Simulation summary

PET-OMat-S (machine-learned potential) gives BeCaS4Zn2 (space group I-42m, no. 121) a cell volume per atom of 20.6 Å³ per atom.
PBEsol gives Ge3Hf2Nb2 (space group C2/m, no. 12) a cell volume per atom of 17.8 Å³ per atom.
r2SCAN predicts that Rb2Te5 (space group C2/m, no. 12) has a cell volume per atom of 40.3 Å³ per atom.
PBEsol gives CdCu2GeS3Se (space group Cm, no. 8) (Cm ordering, 67% unlike pairs) a cell volume per atom of 20.1 Å³ per atom.
r²SCAN+D3(BJ) predicts that ReSe3TeV (space group Pm, no. 6) ((001) plane strained biaxially by -2%) has a cell volume per atom of 21.1 Å³ per atom.
PBEsol gives InSbSe2 (space group P4/mmm, no. 123) a cell volume per atom of 25.2 Å³ per atom.
HSE06+D3 predicts that COSe (space group R3m) (+1.5% biaxial strain in the (10-10) plane) has a cell volume per atom of 26.3 Å³ per atom.
r2SCAN predicts that As4BaCaMn4 (space group Pm, no. 6) (remark: not the ground state; doubtful) has a cell volume per atom of 22.1 Å³ per atom.
PBEsol gives B1 FRb a cell volume per atom of 22.1 Å³ per atom. Measurements on FRb (Fm-3m) find a volume of 22.43 Å³/atom (diffraction).
rev-vdW-DF2 gives PtSSe (space group P3m1) a cell volume per atom of 19.3 Å³ per atom.
TM gives MnSe (space group P63/mmc) (remark: not the ground state) a cell volume per atom of 18.5 Å³ per atom. Experimentally, MnSe (P63mc) has a volume of 24.70 Å³/atom (diffraction).
PBEsol gives O7SSi4 (space group R3, no. 146) a cell volume per atom of 9.1 Å³ per atom.